Computed values

According to DFT (PBEsol), orthorhombic GeSiO4 [Cmmm, no. 65] (-2% uniaxial strain along [001]) has a longest distance from O to its first shell of neighbours of 1.940 Å and a mean transverse strain of 0.666 %.

At the DFT (PBEsol) level, Ga3AlIn2N6 [P31m] (remark: without LO-TO splitting) shows a highest zone-center phonon of 722 cm⁻¹.

According to r2SCAN meta-GGA, monoclinic Ag2CrO2F [C2/m, no. 12] has a magnetic moment of 0.5 μB per atom.

At the r2SCAN meta-GGA level, hexagonal-diamond Ge (-1.5% uniaxial strain along [11-20]) (remark: without LO-TO splitting) shows a highest zone-center phonon of 304 cm⁻¹. As measured, unstrained Ge (4-layer polytype, P63/mmc) has a highest zone-centre phonon of 299 cm⁻¹ (powder, Raman).

At the DFT-LDA level, La2ScAlO6 [P4/mmm] shows a theoretical band gap of 2.8 eV.

According to DFT (PBE), cubic Na3BiSe3 [P2_13, no. 198] has an electron effective mass of 0.91 electron masses.

According to RPBE, Zr4IrCu3 [P4/mmm] has a formation energy of -0.3 eV per atom.

According to PET-OMat-S (machine-learned potential), trigonal WSiC2 [P3m1, no. 156] has a volume of 12 Å³ per atom.

According to r²SCAN+D3(BJ), realgar (AsS) (+1.8% shear strain between [010] and [001]) has a hole mass (harmonic mean over directions) of 1.177 m_e, an energy relative to the unstrained cell of 0.339 meV/atom and a shear stress of 0.233 GPa.

According to PET-MAD-S 1.6+D3(BJ) (machine-learned potential), marcasite FeS2 [Pnnm] (+1.6% uniaxial strain along [001]) has a volume of 13 Å³ per atom. Measurements on unstrained FeS2 (Pnnm) find a volume of 13.61 Å³/atom (diffraction).

At the rev-vdW-DF2 level, CrVSe2Te2 [P-6m2] (+1.5% biaxial strain in the (0001) plane) shows a volume of 22 Å³ per atom.

According to r2SCAN meta-GGA, hexagonal SnSiC2 [P6_3mc, no. 186] has an electron effective mass of 0.31 electron masses.

According to DFT (PBE), Al3Ni2 [R-3m] (+2% uniaxial strain along [0001]) has a lattice constant a of 2.755 Å, a lattice constant c of 31.57 Å, a density of 4.762 g/cm³, a mean distance to the nearest neighbour of 2.510 Å, a shortest distance from Al to its first shell of neighbours of 2.449 Å and a longest distance from Al to its first shell of neighbours of 2.882 Å. Experimentally, unstrained Al3Ni2 (P-3m1) has a density of 4.9 g/cm³.

At the r2SCAN meta-GGA level, InGa3P4 [P3m1] shows a density of 4.310 g/cm³, a mean distance to the nearest neighbour of 2.384 Å, a lattice constant a of 3.919 Å, a lattice constant c of 12.97 Å and a mean distance from the P site to its 4 nearest neighbours of 2.412 Å.

At the SevenNet-0 (machine-learned potential) level, Al2Cu [P4/mmm] (at 9 GPa) shows a volume of 15 Å³ per atom. When Al2Cu (I4/mcm) at ambient pressure is measured, the volume is 14.96 Å³/atom (diffraction).

At the PET-OMAD-S (machine-learned potential) level, trigonal Pb2MgS2Se [P3m1, no. 156] (remark: without LO-TO splitting) shows a highest zone-center phonon of 268 cm⁻¹.